Simulation summary

According to PBEsol, Ca<sub>3</sub>Hf<sub>2</sub>Te<sub>7</sub> (I4/mmm, tetragonal) has a density of states within about 0.4 eV of the Fermi level of 0.269 states/eV per atom.

According to PET-OMat-S (machine-learned potential), K<sub>2</sub>FeSe<sub>2</sub> (Ibam, orthorhombic) has a volume of 29.9 Å³/atom.

At the SevenNet-l3i5 (machine-learned potential) level, SnSbTe3 (R-3) (remark: doubtful: it includes the strain energy of another functional's geometry) shows an energy of formation of -0.09 eV/atom.

At the r²SCAN+D3(BJ) level, O (P4<sub>2</sub>/mnm, tetragonal) (at 3 GPa) (remark: doubtful: two programs disagree under rVV10) shows a volume of 13.6 Å³/atom.

At the HSE06 level, CePdAs<sub>2</sub> (P4/nmm, tetragonal) shows an energy of formation of -1.12 eV/atom.

According to r2SCAN, CoRhNi<sub>4</sub>Zn<sub>2</sub>C<sub>2</sub> (I4/mmm, tetragonal) has a density of states within about 0.2 eV of the Fermi level of 0.673 states/eV per atom, a shear modulus (Hill average) of 84.23 GPa, a Young's modulus (Hill average) of 224.4 GPa, an elastic constant C11 of 312.5 GPa, an elastic constant C12 of 200.8 GPa and an elastic constant C13 of 133.3 GPa.

At the PBEsol level, MnPbF6 (P-1) (on the lattice of MnSnF6) shows a theoretical band gap of 2.14 eV.

According to HSE06, Pt<sub>2</sub>Ni<sub>3</sub>Sn<sub>4</sub> (P3m1, trigonal) has an energy of formation of -0.44 eV/atom.

According to PBEsol, Rh<sub>4</sub>CoAl<sub>5</sub> (P4/mmm, tetragonal) has a volume of 12.8 Å³/atom.

According to ωB97X, HfZrSi<sub>2</sub>C<sub>4</sub> (P3m1, trigonal) (+4.5% (0001) biaxial strain) has a theoretical smallest direct gap of 6.503 eV and a median energy of the optical transitions of 10.47 eV.

According to mBEEF, SnSi<sub>7</sub>C<sub>2</sub> (Cm, monoclinic) has a density of states within about 0.2 eV of the Fermi level of 0.020 states/eV per atom.

According to PBEsol, SrPtTeO<sub>6</sub> (P312, trigonal) has a mean electron mass of 2.37 m_e.

At the PBEsol level, Ta<sub>3</sub>Mn<sub>8</sub>Cd (P3m1, trigonal) shows a density of states within about 0.4 eV of the Fermi level of 1.184 states/eV per atom, a spin polarisation near the Fermi level of 1.92 % and a largest spin moment on one atom of 0.692 μB.

At the r2SCAN level, Ba<sub>3</sub>CaTe<sub>2</sub>Se<sub>2</sub> (Imm2, orthorhombic) shows a hole mass (harmonic mean over directions) of 0.482 m_e and an energy relative to the Cmmm order of -26.06 meV/atom.

According to LDA, MoPt<sub>2</sub>Se<sub>6</sub> (C2/m, monoclinic) has a net moment of 0.13 μB/atom.

According to PET-OMAD-S (machine-learned potential), Ba<sub>2</sub>MgWO<sub>6</sub> (P4/mmm, tetragonal) (P4/mmm site ordering, fraction of unlike pairs = 33%) has an energy relative to the Fm-3m order of 188.7 meV/atom.

At the LDA level, In3GaS4Te2 (Cm) shows a density of states within about 0.2 eV of the Fermi level of 0.101 states/eV per atom.

At the r2SCAN level, CrIr<sub>7</sub> (Fm-3m, cubic) (remark: doubtful) shows a lowest optical phonon at the zone centre (negative if imaginary) of 103.0 cm⁻¹.

According to r2SCAN, GaAl2BSb4 (Imm2) has a density of states within about 0.2 eV of the Fermi level of 0.400 states/eV per atom.

At the G0W0+BSE level, cotunnite HfO2 (Pnma) (+2% uniaxial strain along [010]) shows a reflectance at 589 nm of 15.97 % and a refractive index at 589 nm of 2.332. In the lab, unstrained HfO2 (phase not stated) shows a refractive index of 1.95 (infrared).

According to HSE06, ScMn<sub>2</sub>Ga<sub>4</sub> (I4/mmm, tetragonal) (remark: doubtful) has a volume of 16.8 Å³/atom.

At the MACE-MPA-0 (machine-learned potential) level, PrMnTiSn<sub>2</sub> (I-4m2, tetragonal) shows a lowest optical phonon at the zone centre (negative if imaginary) of 72.72 cm⁻¹.

At the r²SCAN+SOC level, Zr3O (R-3c) shows a density of states within about 0.2 eV of the Fermi level of 0.376 states/eV per atom.

At the GAM level, MgCd4Zn3S8 (P3m1) (-0.8% uniaxial strain along [0001]) shows a mean electron mass of 0.21 m_e.

According to PBEsol, SnNi<sub>3</sub> (I4/mmm, tetragonal) has an energy of formation of -0.21 eV/atom. When SnNi3 (LT, P63/mmc) is measured, the formation enthalpy is -93.8 kJ/mol (298 K).

According to HSE06, K<sub>2</sub>AuCuSe<sub>2</sub> (C2/m, monoclinic) (-1.5% (010) biaxial strain) has a theoretical smallest direct gap of 2.384 eV, an energy relative to the unstrained cell of 2.835 meV/atom and a mean in-plane stress, positive in tension of -0.858 GPa.

According to HSE06, Ta<sub>2</sub>CoZn (P4/mmm, tetragonal) (remark: without LO-TO splitting) has a top optical phonon of 209 cm-1.

According to HSE06, Rb2TeCl4I2 (I4/m) (on the lattice of Cs2TeCl4I2) has a theoretical smallest direct gap of 2.906 eV.

At the PET-OMat-S (machine-learned potential) level, BSiSbN<sub>4</sub> (R3, rhombohedral) shows an energy of formation of -0.36 eV/atom.

According to WC, Mn<sub>2</sub>FeGa (P4/mmm, tetragonal) has a density of states within about 0.2 eV of the Fermi level of 0.814 states/eV per atom, a mean Fermi velocity of 2.575 10⁵ m/s, a spin polarisation near the Fermi level of 1.08 %, a largest spin moment on one atom of 1.890 μB, a magnetocrystalline anisotropy (positive for an easy axis) of 0.122 meV/atom and a magnetocrystalline anisotropy per volume (positive for an easy axis) of 1.662 MJ/m³.

At the r²SCAN+D3(BJ) level, C2H3N (P21/c) (at 6 GPa) shows a volume of 7.6 Å³/atom. When C2H3N (P21/c) at ambient pressure is measured, the volume is 9.72 Å³/atom (293 K, diffraction).

At the r²SCAN+SOC level, RePd<sub>5</sub> (Cmmm, orthorhombic) ((001) plane strained biaxially by +2.4%, remaining dimensions unchanged) shows a density of states within about 0.2 eV of the Fermi level of 0.880 states/eV per atom, an energy relative to the unstrained cell of 22.90 meV/atom and a mean in-plane stress, positive in tension of 9.581 GPa.